First-principles data

Q: What does GGA-PBEsol give for alpha-cristobalite SiO2 (P43212)?
A: The mean atomic volume is 14.9 Å³ per atom.
When it is measured, the volume is 14.27 Å³/atom (296 K, diffraction).

Q: What does SevenNet-0 (machine-learned potential) give for YCuAs2 (#129)?
A: The mean atomic volume is 19.0 Å³ per atom.
When it is measured, the volume is 18.67 Å³/atom (293 K, diffraction).

Task: estimate the PET-MAD-S 1.6 (machine-learned potential) result for K2PdH4 (#139).
Answer: mean atomic volume 18.5 Å³ per atom

Q: What does GGA-PBE give for ordered ZnS0.75Se0.25 (#8)?
A: The mean atomic volume is 20.9 Å³ per atom.

Q: What does GGA-PBE give for ordered Al0.75In0.25N (#215)?
A: The mean atomic volume is 11.8 Å³ per atom.

Q: What does r²SCAN give for ordered SnS1.25Se0.75 (#160)?
A: The mean atomic volume is 25.0 Å³ per atom.

Task: estimate the MS2 result for Al.
Answer: mean atomic volume 16.2 Å³ per atom
When it is measured, the volume is 16.41 Å³/atom (diffraction).

Task: estimate the r²SCAN result for InGa2P3 (#186).
Answer: mean atomic volume 22.0 Å³ per atom

Q: What does GGA-PBEsol give for NiCu (#187)?
A: The mean atomic volume is 10.8 Å³ per atom.

Q: What does r²SCAN give for chalcopyrite MgSiAs2 (I-42d)?
A: The mean atomic volume is 23.4 Å³ per atom.

Q: What does rev-vdW-DF2 give for SnBiSbTe4 (#160)?
A: The mean atomic volume is 33.5 Å³ per atom.

Task: estimate the r²SCAN result for chalcopyrite ZnGeAs2.
Answer: mean atomic volume 22.5 Å³ per atom
In the lab, ZnGeAs2 (I-42d) shows a volume of 22.40 Å³/atom (diffraction).